First-principles data

When a substitutional La impurity at the Y site in Ba2YPdO6 (Fm-3m, No. 225) (1 out of 4) is calculated with DFT-PBEsol, the substitutional energy is 1.02 eV.

We ran DFT-PBEsol on a neutral Rb vacancy (7-fold site) in Rb2FeI4 (P21) (28-atom cell) and found that its net magnetic moment of the simulation cell (spin only) is 17 μ_B and its maximum local spin moment is 3.411 μ_B.

When a (11-20) film of SrCu3 (about 10 Å thick, with Ag for the outermost Cu) is calculated with DFT-PBEsol, the workfunction is 3.47 eV.

We ran DFT (r2SCAN) on Ti6Ru5Ir (Immm, No. 71) and found that its N(E) within ~0.4 eV of EF is 0.426 states/eV per atom.

We ran DFT (LDA) on a sheet of CuCN2 (copper carbodiimide) (Cmcm, No. 63) (1 monolayer) (remark: doubtful: it includes the strain energy of another functional's geometry) and found that its ΔEf is 0.32 eV atom⁻¹.

When FeGa2Al6 (10-10) (P-62m, No. 189) (18.2 Å thick film) is calculated with WC, the N(E) within ~0.2 eV of EF is 0.332 states/eV per atom, the spin polarization near the Fermi level is 5.41 % and the maximum local spin moment is 0.599 μ_B.

When a neutral Zr-on-Nb antisite in ZrNbN2 (P63mc, No. 186) (relative to the pure elements, supercell of 32 atoms) is calculated with DFT-PBEsol, the energy of formation is -1.28 eV.

When Co2Pt (110) (I4/mmm, No. 139) (7.4 Å thick film) is calculated with DFT-PBEsol, the surface energy per unit area is 2.61 J m-2.

When a neutral Lu vacancy (site 4 of 4) in Ca3Lu4O9 (R3, No. 146) (calculated in a cell of 32 atoms) is calculated with DFT-PBEsol, the net magnetic moment of the simulation cell (spin only) is 3 μ_B and the maximum local spin moment is 0.349 μ_B.

We ran BEEF-vdW on a substitutional Ta impurity at the Zr site in Zr2Ni2GeSb (Fdd2, No. 43) (1 out of 8) (remark: doubtful: it includes the strain energy of another functional's geometry) and found that its substitutional energy is 2.04 eV.

We ran PET-MAD-S 1.6 (machine-learned potential) on Pd5Al6 (C2/m, No. 12) and found that its ΔEf is -0.83 eV atom⁻¹.

We ran HSE12s on a substitutional Sc impurity at the Pd site in L12 FePd3 (1 out of 24) and found that its N(E) within ~0.4 eV of EF is 0.380 states/eV per atom, its spin polarization near the Fermi level is -27.77 %, its net magnetic moment of the simulation cell (spin only) is 34.06 μ_B and its maximum local spin moment is 4.054 μ_B.

When Sr6Zn5Al (Cmmm, No. 65) is calculated with DFT-PBEsol, the a-axis lattice constant is 5.388 Å, the cell length b is 16.17 Å and the c is 7.794 Å.

When a neutral Hf vacancy (site 3 of 3) in ScHf5N5 (P-1, No. 2) (calculated in a cell of 33 atoms) is calculated with r2SCAN+SOC, the N(E) within ~0.4 eV of EF is 0.296 states/eV per atom.

We ran BEEF-vdW on NiCu2Sn4 (001) (C2/m, No. 12) (10.3 Å thick film) and found that its N(E) within ~0.2 eV of EF is 0.385 states/eV per atom.

We ran HSE03 on Ca2MgAl3 (R-3m) and found that its N(E) within ~0.4 eV of EF is 0.479 states/eV per atom.

We ran DFT-PBEsol on a (110) film of CaMgAuIn (approximately 12 Å thick, indexed in the ordered unit cell, with Cd on the outermost In sites) and found that its workfunction is 3.85 eV.

We ran EAM (force field) on the (010) surface of FePt3Ni4 (Immm) (9.4 Å film) and found that its surface energy per unit area is 2.45 J m-2.

In experiments on HfIr3B4 (P63/m), a = 7.548, c = 3.487 Å. When HfIr3B4 (P63/m, No. 176) is calculated with DFT (r2SCAN), the a-axis lattice constant is 7.581 Å and the c is 3.507 Å.

We ran Stillinger-Weber (force field) on CdZn2STe2 (Imm2, No. 44) and found that its arithmetic mean of the Voigt and Reuss shear moduli is 25.33 GPa, its Young's modulus (Voigt–Reuss–Hill average) is 66.61 GPa, its νH is 0.315, its isotropic aggregate VP is 4.156 km s⁻¹, its isotropic aggregate VS is 2.160 km s⁻¹ and its θD from the mean sound velocity is 239.8 K.

When MnAgAl2 (110) (P4/mmm, No. 123) (9.8 Å thick film) is calculated with hybrid DFT (HSE06) (remark: doubtful: it includes the strain energy of another functional's geometry), the surface energy per unit area is 1.18 J m-2.

We ran r2SCAN+D3(BJ) on a sheet of ZnTe (zinc telluride) (R-3m, No. 166) (2 layers thick) and found that its cleavage energy Ecl is 0.30 J m-2.

When a substitutional P impurity at the S site in Y6ZnTe3S2 (C2/m, No. 12) (1 out of 6) is calculated with hybrid DFT (HSE06), the substitutional energy is 0.49 eV.

When Si substituting for N (site 3 of 4) in Y6ScInN8 (P2/m) (1 in 16) is calculated with DFT-PBEsol, the substitutional energy is 4.92 eV.